First-principles data

* tetragonal Ac3O4Br (space group P4/mmm, no. 123): r2SCAN lowest optical phonon frequency at Γ (imaginary shown as negative) 35.02 cm^-1, average high-frequency dielectric constant 3.918, long-wavelength index of refraction (isotropic average) 1.979, optical birefringence (extraordinary minus ordinary) -0.102
* hexagonal AlAgMg2 (space group P63/mmc, no. 194): PBEsol compression modulus 65 GPa
* BaSrSn (space group F-43m): MS2 ΔEf -0.62 eV/atom
* PbHgSe2 (space group P3m1): MN12-SX calculated smallest valence-to-conduction band gap at the same k-point 0.848 eV
* rhombohedral AgLuSSe (space group R-3m, no. 166), +1.5% biaxial strain in the (11-20) plane: r2SCAN εs 22.5
* cubic BiAg3Se4 (space group P-43m, no. 215): HSE06 electronic density of states near the Fermi level (within about 0.2 eV) 0.211 states/eV per atom, VRH shear modulus G 11.18 GPa, modulus of elasticity (Hill average) 30.88 GPa, C11 51.53 GPa, C12 39.36 GPa, C44 16.78 GPa
* tetragonal AlGa2ScN4 (space group I-4, no. 82): PBEsol compression modulus 178 GPa
* orthorhombic AlMnF5 (space group Immm, no. 71), +0.8% biaxial strain in the (100) plane: r2SCAN maximum site-projected spin moment 4.385 Bohr magnetons, ΔE vs. the undeformed cell 1.140 meV/atom, direction-averaged in-plane stress σip (positive for tension) 1.852 GPa; vs observed: unstrained AlMnF5 (phase not stated): ordered moment 4.05 μB (for Mn, 1.2 K)
* TaMo3 (space group Immm): HSE06 electronic density of states near the Fermi level (within about 0.2 eV) 0.366 states/eV per atom, Fermi velocity averaged over the Fermi surface 8.614 10⁵ m/s
* Hf2TiSiO8 (space group I-4m2): PET-OMat-S+D3(BJ) (machine-learned potential) mean κ_lat (T = 300 K) 4.813 W/(m K), phonon thermal conductivity κph in the plane normal to c at 300 K 4.522 W/(m K), c-axis κ_lat at 300 K 5.396 W/(m K), directionally averaged lattice thermal conductivity at 300 K without isotope scattering 4.826 W/(m K)
* wurtzite beryllia (space group P63mc, no. 186), +1.8% shear strain between [0001] and [1-100]: PBEsol+D3(BJ) calculated smallest valence-to-conduction band gap at the same k-point 7.443 eV; vs observed: unstrained BeO (P63mc): band gap 10.59 eV (ground-state structure, not zinc-blende; at Γ)
* tetragonal magnesium carbodiimide (MgCN2) (space group I-42d, no. 122): N12 atomic volume 13.6 Å3/atom
* rhombohedral Sb2Se2Te (space group R-3m, no. 166), -1% uniaxial strain along [0001]: rev-vdW-DF2 lattice parameter along the a axis 4.168 Å, cell parameter along the c axis 28.70 Å, ρ_calc 6.104 g cm⁻³, average nearest-neighbor distance 2.906 Å, d_min(Sb–first shell) 2.840 Å, distance from Sb to its farthest first-shell neighbor 3.166 Å; vs observed: unstrained Sb2Se2Te (tetradymite type, R-3m): a = 4.115 Å
* tetragonal aluminium phosphide (AlP) (space group P42/mnm, no. 136): RS-DDH calculated smallest valence-to-conduction band gap at the same k-point 2.594 eV; vs observed: AlP (F-43m): smallest direct gap 3.6 eV (298 K, at zone centre)
* rhombohedral Al3WHf2 (space group R-3m, no. 166): r²SCAN+SOC ΔEf -0.40 eV/atom
* cubic Ag4Si (space group Im-3m, no. 229): PBEsol lowest optical phonon frequency at Γ (imaginary shown as negative) -50.47 cm^-1
* tetragonal AlCaSi (space group I41md, no. 109): PBEsol (remark: without LO-TO splitting) highest-frequency Γ mode without LO–TO splitting 434 cm^-1
* tetragonal InAu2Ca (space group I4/mmm, no. 139): GAM atomic volume 23.0 Å3/atom
* orthorhombic CdMg2CaO4 (space group Cmmm, no. 65), +1.5% biaxial strain in the (001) plane: r2SCAN atomic volume 11.9 Å3/atom
* AuScS2 (space group R-3m): AK13 calculated E_gap 1.85 eV
* tetragonal InZrSc2 (space group P4/mmm, no. 123): PET-OMAD-S (machine-learned potential) (remark: doubtful: it relaxed to a cell whose proportions differ from the given one's by over 8%) VRH shear modulus G 29.75 GPa, modulus of elasticity (Hill average) 77.55 GPa, C11 108.7 GPa, C12 22.72 GPa, C13 62.49 GPa, C33 81.67 GPa
* β-lead monoxide (space group Pbcm, no. 57), +1% biaxial strain in the (100) plane: rVV10 atomic volume 20.2 Å3/atom; vs observed: unstrained PbO (Pbcm): volume 19.22 Å³/atom (diffraction)
* wurtzite BP (space group P63mc), -3% biaxial strain in the (0001) plane, other dimensions held: GFN1-xTB (tight binding) ΔE vs. the undeformed cell 31.74 meV/atom, direction-averaged in-plane stress σip (positive for tension) -15.12 GPa
* CoPS (space group Pmn21), -2% uniaxial strain along [100]: HSE06 (remark: without LO-TO splitting) highest-frequency Γ mode without LO–TO splitting 506 cm^-1